compound, space group, system, method, remark, result, experimental value
orthorhombic Pb8S3Se5, Pmmm, -, r²SCAN, -, average volume per atom 28.5 Å³ per atom, -
WCl6, Im-3m, -, r2SCAN+rVV10, -, ρ 2.770 g/cc; average nearest-neighbor distance 2.289 angstrom; unit-cell edge length a 7.804 angstrom; mean bond length between the W site and its 6 nearest neighbours 2.289 angstrom, "WCl6 (rhombohedral, R-3): density 3.52 g/cm³ (298 K)"
rhombohedral SiGe, R-3m, -, GGA-PBE, -, minimum optical phonon frequency ω_min at the Γ point (imaginary modes negative) 84.52 1/cm, -
CdMgC2S6, R-3, -, PET-OMat-S (machine-learned potential), -, Voigt–Reuss–Hill shear modulus 17.80 GPa; polycrystalline Young's modulus (Hill) 47.29 GPa; c11 90.77 GPa; c12 38.14 GPa; c13 32.00 GPa; c33 50.17 GPa, -
K2GeF6, P-3m1, -0.5% uniaxial strain along [0001], GGA-PBEsol, -, ε(0) 7.3, -
AgNbCl6, -, atomically thin sheet, GGA-PBEsol, -, electron effective mass m* 1.71 m_0, -
orthorhombic HfNbSi2, Pmmm, -, PET-OMat-S (machine-learned potential), -, Voigt–Reuss–Hill shear modulus 58.84 GPa; polycrystalline Young's modulus (Hill) 155.1 GPa; Poisson's ratio (Voigt–Reuss–Hill average) 0.318; longitudinal acoustic velocity (polycrystalline average) 5.220 km s⁻¹; v_t (polycrystal) 2.695 km s⁻¹; Debye temperature derived from elastic moduli 350.8 K, -
HP3-SiS2, -, -, GGA-PBEsol, without LO-TO splitting, highest Γ-point phonon frequency 542 1/cm, "SiS2 (bulk chain structure of edge-sharing tetrahedra, Ibam): highest zone-centre phonon 630 cm⁻¹ (Raman)"
orthorhombic PbHf3Se8, Cmmm, uniaxial [010] strain of +1.5%, SevenNet-l3i5 (machine-learned potential), -, average volume per atom 28.5 Å³ per atom, -
Cu2InGaO4, P-3m1, -, SevenNet-l3i5 (machine-learned potential), -, compression modulus 140 GPa, -
tetragonal YSc2InN4, I4/mmm, uniaxial [110] strain of -2.4%, GGA-PBE, -, unit-cell edge length a 4.638 angstrom; c-axis length 9.371 angstrom; ρ 5.763 g/cc; average nearest-neighbor distance 2.319 angstrom; shortest Y–neighbor distance in the first coordination shell 2.319 angstrom; distance from yttrium to the furthest atom in its first coordination sphere 2.336 angstrom, -
cubic Cs2GeCl6, Fm-3m, -, MACE-MPA-0 (machine-learned potential), -, ΔE_f -1.55 eV atom⁻¹, "formation enthalpy -1451 kJ/mol, or -1.671 eV/atom (single crystal, 298 K)"